{"compound": "Ga2AlN3", "space_group": "P63mc", "method": "SevenNet-0 (machine-learned potential)", "elastic stiffness constant C44 [GPa]": 86.73}
{"compound": "rhombohedral Sb2FeGaO6", "space_group": "R3, #146", "method": "DFT-PBE", "largest atomic spin magnetic moment [Bohr magnetons]": 3.939}
{"compound": "tetragonal zirconium trialuminide", "system": "at 4 GPa", "experiment": "ZrAl3 (I4/mmm) at ambient pressure: volume 17.26 Å³/atom (diffraction)", "method": "PET-OMat-S (machine-learned potential)", "V/N [Å³ per atom]": 16.8}
{"compound": "Mo2ReS6", "space_group": "P3m1", "system": "at 1 GPa", "method": "r2SCAN+rVV10", "remark": "doubtful", "largest atomic spin magnetic moment [Bohr magnetons]": 0.781}
{"compound": "cubic cobalt metal", "space_group": "Fm-3m, #225", "experiment": "C12 160 GPa (298 K), C44 92 GPa (298 K); Co (cubic close-packed (fcc), nanocrystalline, Fm-3m): ordered moment 1.8 μB (film, 21.6 nm, for Co, 300 K, SQUID magnetometry)", "method": "DFT-PBEsol", "elastic stiffness constant C12 [GPa]": 196.9, "elastic stiffness constant C44 [GPa]": 166.3, "largest atomic spin magnetic moment [Bohr magnetons]": 1.701}
{"compound": "trigonal ZnCdSSe", "space_group": "P3m1, #156", "system": "at 4 GPa", "method": "Stillinger-Weber (force field)", "remark": "without LO-TO splitting", "highest Γ-point phonon frequency [cm⁻¹]": 447}
{"compound": "tetragonal Zr2PbCaO6", "space_group": "P4/mmm, #123", "method": "DFT-PBEsol", "calculated electronic band gap [eV]": 2.87}
{"compound": "Bi2SnTe4", "system": "2D slab", "method": "DFT-r2SCAN", "electron affinity χ [eV]": 4.29}
{"compound": "orthorhombic Ni3Co2Tb", "space_group": "Cmmm, #65", "system": "+1% biaxial strain in the (100) plane", "method": "DFT-PBEsol", "N(E) within ~0.2 eV of EF [states/eV per atom]": 1.772, "spin polarisation in the vicinity of the Fermi level [%]": -73.01, "largest atomic spin magnetic moment [Bohr magnetons]": 5.773, "E(ε) − E(0) [meV per atom]": 2.255, "mean in-plane stress σ∥ (positive = tensile) [GPa]": 2.659}
{"compound": "trigonal HgCdTe2", "space_group": "P3m1, #156", "system": "P3m1 order with 38% unlike pairs", "method": "DFT-PBE", "cell parameter a [Å]": 4.691, "unit-cell parameter c [Å]": 30.75, "ρ_calc [g/cm^3]": 6.438, "mean nearest-neighbor separation [Å]": 2.874}
{"compound": "Ta5NbN6", "space_group": "Cm", "system": "-1% uniaxial strain along [010]", "method": "DFT-PBE", "E(ε) − E(0) [meV per atom]": 2.216, "axial stress under uniaxial loading (tensile positive) [GPa]": -5.781}
{"compound": "orthorhombic In4PAs2Sb", "space_group": "Aem2, #39", "method": "PET-OMat-S+D3(BJ) (machine-learned potential)", "E_f [eV atom⁻¹]": -0.12}
{"compound": "orthorhombic MoW2O9", "space_group": "Cmmm, #65", "system": "+0.8% biaxial strain in the (001) plane", "method": "DFT-PBEsol", "cell parameter a [Å]": 7.466, "b [Å]": 12.90, "unit-cell parameter c [Å]": 3.799, "ρ_calc [g/cm^3]": 5.515, "mean nearest-neighbor separation [Å]": 1.906, "shortest Mo–X distance (X in the first shell) [Å]": 1.900}
{"compound": "tetragonal Fe2KAs2", "space_group": "I4/mmm, #139", "method": "DFT-PBE", "N(E) within ~0.2 eV of EF [states/eV per atom]": 0.828, "spin polarisation in the vicinity of the Fermi level [%]": -63.20, "largest atomic spin magnetic moment [Bohr magnetons]": 0.986}
{"compound": "tetragonal GeBiSbSe4", "space_group": "I-4m2, #119", "method": "rSCAN", "V/N [Å³ per atom]": 26.8}
{"compound": "trigonal ZnCd2MgO4", "space_group": "P3m1, #156", "system": "-1.5% biaxial strain in the (0001) plane", "method": "HSEsol", "calculated electronic band gap [eV]": 1.33}
{"compound": "Ga4Se3S", "space_group": "P3m1", "method": "PBE+D3(BJ)", "V/N [Å³ per atom]": 24.0}
{"compound": "monoclinic Cr4HgO7", "space_group": "C2/c, #15", "method": "DFT-r2SCAN", "calculated Eg sampled on the k-grid (possibly larger than the full-zone gap, set to 0 when less than 0.1 eV) [eV]": 0.23}
{"compound": "cubic Ga12NiLu4", "space_group": "Im-3m, #229", "method": "DFT-PBE", "V/N [Å³ per atom]": 18.1}
{"compound": "MgLa2P2Te", "space_group": "P-6m2", "method": "DFT-PBE", "effective mass of electrons [m0]": 0.83}
{"compound": "tetragonal Hf2SrPbO6", "space_group": "I-42m, #121", "method": "DFT-PBE", "calculated electronic band gap [eV]": 3.44}
{"compound": "In2GaAlO6", "space_group": "R3", "system": "-0.8% biaxial strain in the (0001) plane", "method": "DFT-PBE", "V/N [Å³ per atom]": 11.2}
{"compound": "Sb2Se3", "space_group": "Pnma", "system": "-4.5% uniaxial strain along [001], other dimensions held", "method": "PBE+D3(BJ)", "mean nearest-neighbor separation [Å]": 2.707, "shortest Se–X distance (X in the first shell) [Å]": 2.664, "maximum first-shell bond length around selenium [Å]": 2.769}
{"compound": "PbCdGeS4", "space_group": "I-4", "system": "-1.2% biaxial strain in the (001) plane", "method": "HSE06@PBE", "calculated smallest direct gap [eV]": 3.082}